Simulation summary

HfTi₂N₃ (hafnium titanium nitride) [I4/mmm], under biaxial strain of +1.2% in the (100) plane | GGA-PBE | volume per atom: 10.6 Å^3/atom
MnFePt6 [P4/mmm] | PET-OMat-S (machine-learned potential) | volume per atom: 15.0 Å^3/atom
Ti2CrB2 [P4/mbm] | r²SCAN | volume per atom: 10.6 Å^3/atom
Ni-W compound NiW [Pmm2], under biaxial strain of -1% in the (001) plane | PET-OMat-S (machine-learned potential) | volume per atom: 13.4 Å^3/atom
Cu₄In₇Sb (copper indium antimonide) [R3m] | GGA-PBE | volume per atom: 22.1 Å^3/atom
Cd6S5Se [P3m1] | PET-MAD-S 1.6 (machine-learned potential) | volume per atom: 25.9 Å^3/atom
Sn₂ZrTiO₆ (tin zirconium titanium oxide) [Amm2], under biaxial strain of -1.5% in the (001) plane | GGA-PBE | volume per atom: 14.0 Å^3/atom
ordered In₀.₆Ga₀.₄As [Cm], under biaxial strain of -2% in the (100) plane | LDA | volume per atom: 24.9 Å^3/atom
ordered Cd₀.₇₅Zn₀.₂₅S [P-43m], under biaxial strain of -0.5% in the (001) plane | GGA-PBEsol | volume per atom: 23.1 Å^3/atom
ordered Hf₀.₅Zr₀.₅O₂ [Pmmn] | GGA-PBEsol | volume per atom: 11.0 Å^3/atom
PbSe (lead selenide) [F-43m] | LDA | volume per atom: 37.0 Å^3/atom [lab value: PbSe (Fm-3m): volume = 28.67 Å³/atom (298 K, diffraction)]
glaserite-type K₃NaSe₂O₈ | SevenNet-0+D3(BJ) (machine-learned potential) | volume per atom: 16.2 Å^3/atom [lab value: volume = 16.29 Å³/atom (diffraction)]
InAl₂P₂As [Imm2] | GGA-PBE | volume per atom: 23.4 Å^3/atom
InGaSb2 [P3m1], at 6 GPa | GGA-PBE | volume per atom: 29.6 Å^3/atom
Nb₃VC₂N₂ [Cm], uniaxial strain ε = +2% along [001] | GGA-PBEsol | volume per atom: 10.5 Å^3/atom
Nb2O5 [P2/m], -2% uniaxial strain along [010] | GGA-PBEsol | volume per atom: 13.6 Å^3/atom [lab value: unstrained Nb2O5 (C2/c): volume = 11.91 Å³/atom (diffraction)]